## RuCo2Ni (space group P4/mmm, tetragonal)
PET-OMat-S (machine-learned potential) results
remark: not the ground state
second-order elastic constant C44: 160.2 GPa
Poisson's ratio (Hill): 0.241
isotropic aggregate VP: 5.662 km s⁻¹
polycrystalline transverse sound velocity: 3.309 km s⁻¹
ΘD (elastic): 482.8 K

## B2 NiAl (space group Pm-3m, cubic)
LDA results
V/N: 11 Å³ per atom
lab value: volume = 11.96 Å³/atom (diffraction)

## Ge5Si9 (space group R3m, rhombohedral)
GGA-PBE results
V/N: 21 Å³ per atom

## Ga2S2Te (space group I4_1md, tetragonal)
HSE06@PBE results
calculated band gap Eg: 2.9 eV

## tetragonal PbTiO3 (space group P4mm, tetragonal), ε_biax = -1.2% in the (110) plane
r²SCAN results
V/N: 13 Å³ per atom
lab value: unstrained PbTiO3 (P4mm): volume = 12.68 Å³/atom (298 K, diffraction)

## In2TeSe (space group Cm, monoclinic)
PBE+D3(BJ) results
a-axis lattice constant: 12.10 Å
unit cell dimension b: 4.297 Å
lattice parameter c: 18.33 Å
mass per unit volume: 6.396 g/cm³
average nearest-neighbor distance: 2.765 Å
lattice angle β of the conventional cell: 108.1 deg

## CdZn2O3 (space group Imm2, orthorhombic), ε_biax = +0.75% in the (001) plane
PET-MAD-S 1.6 (machine-learned potential) results
energy relative to the unstrained structure: 0.319 meV per atom
half-trace of the in-plane stress tensor (compression negative): 0.492 GPa

## InCuSc2O4 (space group P-6m2)
MACE-MPA-0 (machine-learned potential) results
Voigt–Reuss–Hill shear modulus: 52.99 GPa
isotropic Young's modulus in the Voigt–Reuss–Hill (VRH) scheme: 140.2 GPa
second-order elastic constant C11: 219.6 GPa
second-order elastic constant C12: 73.67 GPa
second-order elastic constant C13: 66.66 GPa
second-order elastic constant C33: 359.1 GPa

## t-ZrO2, uniaxial ε_[110] = -2.25%, ε⊥ = 0
GGA-PBEsol results
static dielectric constant ε0: 39
lab value: unstrained ZrO2 (tetragonal, P42/nmc): static permittivity = 26 (ceramic, 298 K, at 100 kHz)

## YNi4Al (space group P-6m2)
GGA-PBE results
a-axis lattice constant: 5.064 Å
lattice parameter c: 3.865 Å
mass per unit volume: 6.784 g/cm³
average nearest-neighbor distance: 2.501 Å
distance from aluminum to the closest atom in its first coordination shell: 2.435 Å
maximum first-shell Al–neighbour separation r_max: 2.435 Å

## CuInS2, atomically thin sheet
GGA-PBE results
average nearest-neighbor distance: 2.514 Å
z_max − z_min of the atomic positions: 2.963 Å
a-axis lattice constant: 4.061 Å
average S-site bond length (4 nearest neighbors): 2.514 Å

## CuScSn2O6 (space group R3, rhombohedral)
GGA-PBE results
formation energy from the elements: -1.8 eV atom⁻¹